Calculated properties

According to r²SCAN, VTiO₄ (space group #8) (remark: doubtful: it includes the strain energy of another functional's geometry) has a heat of formation of -3.0 eV/atom.
At the GGA-PBEsol level, InGaO₃ (space group #8) shows a heat of formation of -1.7 eV/atom.
At the MACE-MPA-0+D3(BJ) (machine-learned potential) level, In₆Se₅S (space group #8) shows a heat of formation of -0.5 eV/atom.
According to rSCAN, VNbTa₄N₆ (space group #174) (remark: doubtful: it includes the strain energy of another functional's geometry) has a heat of formation of -1.3 eV/atom.
According to GGA-PBEsol, TiSiN₂O (space group #8) (remark: doubtful: it includes the strain energy of another functional's geometry) has a heat of formation of -1.7 eV/atom.
According to GGA-PBEsol, Te₂TiO₆ (space group #14) has a heat of formation of -1.8 eV/atom.
At the MACE-MPA-0 (machine-learned potential) level, CoRh (space group #187) shows a heat of formation of 0.1 eV/atom.
According to r²SCAN, SnGe₂Te₃ (space group #8) (remark: doubtful: it includes the strain energy of another functional's geometry) has a heat of formation of -0.1 eV/atom.
At the PW91 level, alpha-quartz SiO₂ (remark: doubtful: it includes the strain energy of another functional's geometry) shows a heat of formation of -2.9 eV/atom. Experimentally, it has a formation enthalpy of -910.6 kJ/mol (low-quartz, 298 K).
At the MACE-MPA-0 (machine-learned potential) level, NiPtFeMn (space group #99) shows a heat of formation of -0.1 eV/atom.
At the PET-MAD-S 1.6+D3(BJ) (machine-learned potential) level, YKF₂I₂ (space group #160) shows a heat of formation of -2.7 eV/atom.
According to DFT-LDA, SnTiS₃Se (space group #6) (remark: doubtful: it includes the strain energy of another functional's geometry) has a heat of formation of -0.9 eV/atom.
At the r²SCAN level, SnCdSrH₂ (space group #156) shows a heat of formation of -0.4 eV/atom.
According to vdW-DF, Mg₄Sb₂O (space group #139) (remark: doubtful: it includes the strain energy of another functional's geometry) has a heat of formation of -1.0 eV/atom.
At the GGA-PBEsol level, LiSbO₃ (space group #148) shows a heat of formation of -1.8 eV/atom.
At the RPBE level, Pt₂GeSi (space group #51) (remark: doubtful: it includes the strain energy of another functional's geometry) shows a heat of formation of -0.5 eV/atom.
At the optB88-vdW level, GeSi₅ (space group #6) (remark: doubtful: it includes the strain energy of another functional's geometry) shows a heat of formation of 0.0 eV/atom.
At the RPBE+D3 level, Al2PAs (space group Cm) (remark: doubtful: it includes the strain energy of another functional's geometry) shows a heat of formation of -0.6 eV/atom.
According to PBE+D3(BJ), Cd₃TeSSe (space group #8) has a heat of formation of -0.5 eV/atom.
At the optB88-vdW level, α-SnO (space group P4/nmm) shows a heat of formation of -1.4 eV/atom. As measured, SnO (P4/nmm) has a formation enthalpy of -280.7 kJ/mol (298 K).
According to SevenNet-0 (machine-learned potential), HfTaN2 (space group P-6) has a heat of formation of -1.3 eV/atom.
At the SevenNet-l3i5 (machine-learned potential) level, WTaN₂ (space group #156) shows a heat of formation of -0.4 eV/atom.
At the PET-OMat-S (machine-learned potential) level, TiCoNi2Al2 (space group Amm2) shows a heat of formation of -0.5 eV/atom.
According to PET-OMat-S (machine-learned potential), Al₄CoRh₂Ru (space group #99) has a heat of formation of -0.9 eV/atom.
According to DFT-LDA, M'-YTaO4 (space group P2/c) (remark: doubtful: it includes the strain energy of another functional's geometry) has a heat of formation of -3.7 eV/atom. In the lab, it shows a formation enthalpy of -2067 kJ/mol, or -3.571 eV/atom (M' monoclinic, powder, 298 K, oxide melt solution calorimetry with literature oxide enthalpies).
At the GGA-PBE level, Re₂LaSiC (space group #63) shows a heat of formation of -0.4 eV/atom.
According to GGA-PBE, tetragonal WSi₂ (remark: doubtful: it includes the strain energy of another functional's geometry) has a heat of formation of -0.3 eV/atom. In the lab, WSi2 (I4/mmm) shows a formation enthalpy of -91.8 kJ/mol.
At the MACE-MPA-0 (machine-learned potential) level, a sheet of MgSn3O4 shows a heat of formation of -1.6 eV/atom.
At the GGA-PBEsol level, TiZrO₄ (space group #13) shows a heat of formation of -3.3 eV/atom. Measurements on TiZrO4 (alloy, Pbcn) find a formation enthalpy of -2024 kJ/mol (298 K, oxide-melt solution calorimetry).
According to MACE-MPA-0 (machine-learned potential), GeHf₂O₆ (space group #5) has a heat of formation of -3.0 eV/atom.
According to PET-OMat-S (machine-learned potential), BaSeS (space group #9) has a heat of formation of -1.4 eV/atom.
According to GGA-PBEsol, ullmannite-type PdSbS (space group P213) (remark: doubtful: it includes the strain energy of another functional's geometry) has a heat of formation of -0.4 eV/atom.